{"formula": "LaMn2N3Ni", "sg": "#129", "xc": "r²SCAN", "formation energy [eV/atom]": -0.73}
{"formula": "CuMgCdInSe4", "sg": "Pc", "case": "(010) surface", "xc": "r2SCAN+rVV10", "ionization potential [eV]": 5.29}
{"formula": "Ga2O6SiZn", "sg": "#63", "xc": "r²SCAN", "magnetic moment [μB/atom]": 0.00}
{"formula": "SiTi", "sg": "#141", "xc": "r²SCAN", "formation energy [eV/atom]": -0.78, "experiment": "SiTi (Pnma): formation enthalpy = -159 kJ/mol"}
{"formula": "BaBi2OY2", "sg": "#123", "case": "(001) facet", "xc": "r2SCAN+rVV10", "work function [eV]": 2.50}
{"formula": "B9Bi2S9", "sg": "#2", "xc": "HSE", "calculated least direct gap [eV]": 0.69}
{"formula": "B6F40Mg3Si4", "sg": "#147", "xc": "r²SCAN", "magnetic moment [μB/atom]": 0.00}
{"formula": "HgNiSe2", "sg": "I4/mcm", "xc": "r2SCAN+rVV10", "density [g/cm³]": 7.99, "energy above competing phases [meV/atom]": 216, "cohesive energy [eV/atom]": 2.87, "states at Fermi level [per eV per atom]": 0.43}
{"formula": "Br3Cl3FeW", "sg": "#51", "xc": "the RPA on the spins' coupling (on r2SCAN+U's orbitals)", "lead of parallel spins by the RPA [meV per magnetic atom]": -274}
{"formula": "B2Li2Ni", "sg": "#127", "xc": "GGA-PBEsol", "density [g/cm³]": 3.29, "energy above competing phases [meV/atom]": 428, "states at Fermi level [per eV per atom]": 0.38}
{"formula": "VBN2", "sg": "R3m", "case": "(11-20) surface", "xc": "r²SCAN", "ionization potential [eV]": 3.83}
{"formula": "BiCu4O4", "sg": "#1", "xc": "r2SCAN+rVV10", "volume [Å³/atom]": 13.4}
{"formula": "FeO4V", "sg": "#109", "xc": "r2SCAN+U", "volume [Å³/atom]": 10.1, "experiment": "FeO4V (Cmcm): volume = 11.86 Å³/atom (diffraction)"}
{"formula": "Ag2MoPtTe6", "sg": "#156", "xc": "r2SCAN+rVV10", "density [g/cm³]": 7.91, "energy above competing phases [meV/atom]": 144, "cohesive energy [eV/atom]": 3.45, "states at Fermi level [per eV per atom]": 0.40}
{"formula": "Ni3O5V", "sg": "#2", "xc": "r2SCAN+U", "largest atomic moment [μB]": 1.69, "magnetisation [T]": 0.39, "lead of parallel spins over the best other order [meV per magnetic atom]": -45}
{"formula": "Gd2O5Ru", "sg": "#5", "xc": "r²SCAN", "formation energy [eV/atom]": -2.70}
{"formula": "Pd2Se3", "sg": "#148", "case": "non-spin-polarized", "xc": "r2SCAN+rVV10", "volume [Å³/atom]": 20.4}
{"formula": "NiP2Se7", "sg": "#5", "xc": "r²SCAN", "calculated least direct gap [eV]": 0.45}
{"formula": "CaBe4CN2", "sg": "P-3m1", "xc": "r²SCAN", "volume [Å³/atom]": 8.4}
{"formula": "MnCr5N3", "sg": "Cm", "xc": "r²SCAN", "volume [Å³/atom]": 10.5}
{"formula": "Sr2Mg3S5", "sg": "C2/m", "xc": "r²SCAN", "density [g/cm³]": 3.11, "energy above competing phases [meV/atom]": 48, "cohesive energy [eV/atom]": 4.29}
{"formula": "Nb7Ge3", "sg": "Pnma", "xc": "r²SCAN", "volume [Å³/atom]": 17.3}
{"formula": "Sr2LaScO5", "sg": "C2/c", "xc": "r²SCAN", "magnetic moment [μB/atom]": 0.00}
{"formula": "Fe7H3Nb2Ta4", "sg": "#155", "xc": "r²SCAN", "largest atomic moment [μB]": 2.65, "magnetisation [T]": 0.00, "size of the spin polarisation at Fermi level [%]": 0.00, "lead of parallel spins over the best other order [meV per magnetic atom]": -26}